Task: estimate the HSE06 result for Sb2OSeS [#1] (remark: doubtful: the cells may differ in a second way, such as a distortion that only some of them made, so their differences needn't come from the stated change).
Answer: theoretical smallest valence-to-conduction band gap at the same k-point 1.714 eV

Q: What does MACE-MPA-0 (machine-learned potential) give for intermetallic Nb2Tl [#139] (remark: without LO-TO splitting)?
A: The highest optical phonon frequency at Γ is 127 1/cm.

Task: estimate the PBEsol result for the mercury magnesium sulfide HgMgS2 [#156].
Answer: B0 59 GPa

Task: estimate the PBEsol result for intermetallic Sc3Au2Cu [#123].
Answer: E_form -0.64 eV/atom

Q: What does MS2 give for the thallium tungsten chloride Tl2WCl6 [#225]?
A: The theoretical energy band gap is 0.00 eV.

Q: What does r2SCAN+D3(BJ)-ATM give for the sodium silver zirconium selenide NaAg3ZrSe4 [#215]?
A: The electron effective mass is 0.30 m0.

Q: What does MS-B86bl give for intermetallic AuCu4 [#139]?
A: The E_form is 0.00 eV/atom.

Q: What does r2SCAN give for lead sulfide (PbS) [#160] (remark: without LO-TO splitting)?
A: The highest optical phonon frequency at Γ is 229 1/cm.
Experimentally, PbS (Fm-3m) has a highest zone-centre phonon of 65 cm⁻¹ (at 300 K).